When ZnSnO2 (space group P4/nmm) is calculated with DFT (PBEsol), the V/N is 16.5 Å³/atom.
We ran WC on PbCdS2 (space group P3m1) (at 1 GPa) and found that its mh* (harmonic average over directions) is 0.750 m0.
When SiGe (space group P63mc) (-4.5% biaxial strain in the (0001) plane, other dimensions held) is calculated with DFT (PBEsol), the lowest zone-center optical phonon frequency (negative if imaginary) is 46.50 cm-1.
We ran GFN1-xTB (tight binding) on δ-TiN ((001)-plane biaxial strain: +1.5%) and found that its strain energy is 5.591 meV/atom and its half-trace of the in-plane stress tensor (compression negative) is 5.313 GPa.
We ran HSE06 hybrid DFT on K2Cu2SeTe (space group P4mm) and found that its theoretical minimum direct band gap is 1.516 eV.
We ran r2SCAN+rVV10 on SnGeF8 (space group C2/m) and found that its theoretical minimum direct band gap is 4.629 eV.
We ran DFT (PBEsol) on Lu2RhCoC2 (space group Pmmm) ((100)-plane biaxial strain: -0.75%) and found that its unit-cell parameter a is 3.564 Å, its length of lattice vector b is 3.744 Å, its c-axis lattice parameter is 6.387 Å, its ρ is 10.44 g/cc, its nearest-neighbor distance averaged over all atoms is 2.023 Å and its shortest Lu nearest-neighbour distance is 2.414 Å.
We ran AM05 on Ag2ClF (space group P4/mmm) and found that its V/N is 17.7 Å³/atom.
We ran HSE06@PBE on HfSn3O8 (space group P-4m2) and found that its theoretical band gap Eg is 2.80 eV.
We ran DFT (PBEsol) on SnC (space group P63mc) (-1.5% uniaxial strain along [1-100]) and found that its theoretical minimum direct band gap is 0.846 eV.
When LiTm4MnO8 (space group Cmmm) is calculated with PBE+U, the formation energy from the elements is -3.31 eV/atom.
We ran SevenNet-l3i5 (machine-learned potential) on rock-salt AgBr (space group Fm-3m) and found that its V/N is 25.1 Å³/atom. When it is measured, the volume is 24.04 Å³/atom (diffraction).
We ran DFT (PBEsol) on HfRhGe (space group P-62m) and found that its V/N is 16.0 Å³/atom.
When C15 ScAl2 (space group Fd-3m) is calculated with r2SCAN meta-GGA, the density of states within about 0.2 eV of the Fermi energy is 0.579 states/eV per atom.
When In2GaP2Sb (space group I4mm) is calculated with r2SCAN+SOC (remark: doubtful: it includes the strain energy of another functional's geometry), the formation energy from the elements is 0.07 eV/atom.
When ordered Zr0.5Hf0.5Se2 (space group P-4m2) (pressure: 0.5 GPa) is calculated with PBE+rVV10L, the theoretical minimum direct band gap is 0.288 eV.